Al5In2PAs6 (Cm), +3.6% shear deformation between [100] and [010] by PET-OMAD-S+D3(BJ) (machine-learned potential) => strain energy 2.350 meV/atom, σ_shear 0.910 GPa
GaSc3N4 (Pm-3m) by GGA-PBE => mean atomic volume 11.2 A^3/atom
SnGe (C2/m) by PET-OMat-S (machine-learned potential) => mean atomic volume 23.9 A^3/atom
hexagonal cadmium monosulfide by MACE-MPA-0 (machine-learned potential) => polycrystalline shear modulus in the Voigt-Reuss-Hill approximation 14.73 GPa, aggregate Young's modulus Y (VRH) 40.31 GPa, stiffness matrix element C11 70.68 GPa, stiffness matrix element C12 44.98 GPa, stiffness matrix element C13 35.35 GPa, stiffness matrix element C33 87.75 GPa; vs expt.: shear modulus = 15 GPa (hexagonal, 293 K, polycrystal average from single-crystal data), Young's modulus = 42 GPa (hexagonal, polycrystal, 293 K), C11 = 88.4 GPa (greenockite, single crystal), C12 = 58.1 GPa (hexagonal, single crystal), C13 = 46.2 GPa (hexagonal, single crystal), C33 = 93.8 GPa
CuCd4P3 (P-6m2), at 1 GPa by PET-OMat-S (machine-learned potential) => mean atomic volume 20.7 A^3/atom
RuSi2 (Fm-3m), at the lattice parameters of NiSi2 by MACE-MPA-0 (machine-learned potential) => stiffness matrix element C11 186.6 GPa, stiffness matrix element C12 269.0 GPa, stiffness matrix element C44 0.43 GPa
WMoS2Se2 (P-6m2) by GGA-PBE => calculated electronic band gap 0.93 eV; vs expt.: WMoS2Se2 (alloy, P63/mmc): optical gap = 1.74 eV (nanostructure, UV-Vis absorbance)
GeSiO4 (Cmmm) by PW91+U => mean atomic volume 8.9 A^3/atom